LiAgSe (F4̄3m, No. 216), same cell size and shape as LiAgS | MACE-MPA-0 (machine-learned potential) | G_VRH 12.95 GPa | aggregate Young's modulus Y (VRH) 36.79 GPa | single-crystal elastic constant C11 92.04 GPa | single-crystal elastic constant C12 70.16 GPa | single-crystal elastic constant C44 14.49 GPa | Poisson's ratio (Voigt–Reuss–Hill average) 0.421
ordered Hf₀.₅Zr₀.₂₅Ti₀.₂₅S₂ (P4̄2m, No. 111) | SevenNet-l3i5 (machine-learned potential) | single-crystal elastic constant C11 140.2 GPa | single-crystal elastic constant C12 64.44 GPa | single-crystal elastic constant C13 65.82 GPa | single-crystal elastic constant C33 157.2 GPa | single-crystal elastic constant C44 -48.24 GPa
YTe (P6₃/mmc, No. 194) | PET-OMAD-S (machine-learned potential) | cell volume per atom 28.2 Å3/atom; vs measured: YTe (Fm-3m): volume = 28.57 Å³/atom (diffraction)
ordered AlAs₀.₅Sb₀.₅ (R3m, No. 160), same cell size and shape as Ga₂AsSb | DFT-PBEsol | mean nearest-neighbor separation 2.515 Å | average distance from the Al site to its 4 nearest neighbors 2.555 Å
ordered Mg₀.₂₅Cd₀.₇₅S (Amm2, No. 38) | PET-MAD-S 1.6 (machine-learned potential) | cell volume per atom 24.7 Å3/atom
ordered NiSn₀.₂₅Si₀.₇₅ (R3, No. 146) | RPBE | cell volume per atom 13.3 Å3/atom
MgPb₃O₄ (I4mm, No. 107), (001) in-plane biaxial strain of +1.5% | rev-vdW-DF2 (remark: doubtful) | hole conductivity effective mass (directional harmonic mean) 3.200 m_e
In₂NAs (P3m1, No. 156), (0001) in-plane biaxial strain of -1% | DFT-PBEsol | strain perpendicular to the (0001) plane 0.696 %
B2 ZrPd (Pm-3m) | DFT-r2SCAN | cell volume per atom 18.6 Å3/atom
ZrCl₄ (P2/c, No. 13), at 3 gigapascals | DFT (LDA) | electron effective mass 1.21 m_e
ordered Ge₀.₅Si₀.₅O₂ (F4̄3m, No. 216) | PET-OMat-S (machine-learned potential) | G_VRH 40.99 GPa | aggregate Young's modulus Y (VRH) 111.0 GPa | single-crystal elastic constant C11 155.8 GPa | single-crystal elastic constant C12 112.5 GPa | single-crystal elastic constant C44 62.75 GPa | Poisson's ratio (Voigt–Reuss–Hill average) 0.354
TaNSe (C2/m, No. 12) | DFT-r2SCAN | electron effective mass 0.80 m_e